Task: estimate the r²SCAN+rVV10 result for BeSiN2 (Pmn21) (remark: doubtful: it includes the strain energy of another functional's geometry).
Answer: energy relative to the Pna21 order 140.0 meV/atom

Q: What does PBEsol give for hexagonal cuprous chromite (No. 194) (+0.75% biaxial strain in the (0001) plane)?
A: The lattice constant a is 2.987 Å, the lattice constant c is 11.26 Å, the density is 5.634 g/cm³, the mean distance to the nearest neighbour is 1.870 Å, the shortest distance from Cr to its first shell of neighbours is 1.984 Å and the longest distance from Cr to its first shell of neighbours is 1.984 Å.
As measured, unstrained CuCrO2 (P63/mmc) has a = 2.974, c = 11.4 Å (diffraction).

Task: estimate the r²SCAN result for monoclinic Cr1 O12 W3 (No. 8) (+2% biaxial strain in the (001) plane).
Answer: calculated band gap 1.45 eV

Q: What does HSE06+D3 give for rhombohedral S6 Sn1 Ti1 Zr1 (No. 146) (+1% biaxial strain in the (0001) plane)?
A: The lattice constant a is 6.260 Å, the lattice constant c is 17.92 Å, the density is 3.688 g/cm³, the mean distance to the nearest neighbour is 2.470 Å, the shortest distance from Ti to its first shell of neighbours is 2.443 Å and the longest distance from Ti to its first shell of neighbours is 2.443 Å.

Task: estimate the SevenNet-l3i5 (machine-learned potential) result for NaUO3 (Pm-3m).
Answer: shear modulus (Hill average) 51.77 GPa, Young's modulus (Hill average) 135.7 GPa, elastic constant C11 239.9 GPa, elastic constant C12 59.39 GPa, elastic constant C44 35.05 GPa and Poisson's ratio (Hill average) 0.311

Task: estimate the PBEsol result for tetragonal ordered Ag$_2$Te$_{0.5}$S$_{2.5}$ (No. 87) (at 5 GPa).
Answer: volume 17.6 Å³/atom

Q: What does HSE06+D3 give for monoclinic C1 Cl3 F3 Ge1 (No. 12)?
A: The calculated band gap is 6.45 eV.

Task: estimate the SevenNet-l3i5 (machine-learned potential) result for tetragonal Al5 Co1 Nb1 Ru5 (No. 119) (remark: without LO-TO splitting).
Answer: highest zone-center phonon 330 cm-1

Task: estimate the PBEsol result for triclinic Ag2 Ge1 S3 (No. 1).
Answer: volume 22.0 Å³/atom
When Ag2 Ge1 S3 (Cmc21) is measured, the volume is 22.06 Å³/atom (diffraction).

Task: estimate the PET-OMat-S (machine-learned potential) result for Fe3Co2Pt6Ni (Amm2) (at 3 GPa).
Answer: volume 13.0 Å³/atom

Task: estimate the PET-OMat-S (machine-learned potential) result for MnNi7 (Im-3m) (remark: without LO-TO splitting).
Answer: highest zone-center phonon 295 cm-1

Q: What does MACE-MPA-0 (machine-learned potential) give for Ru2RhNiAl4 (P4mm)?
A: The elastic constant C44 is 109.6 GPa, the Poisson's ratio (Hill average) is 0.255, the longitudinal speed of sound in a polycrystal is 6.694 km/s, the transverse speed of sound in a polycrystal is 3.839 km/s and the elastic Debye temperature is 536.9 K.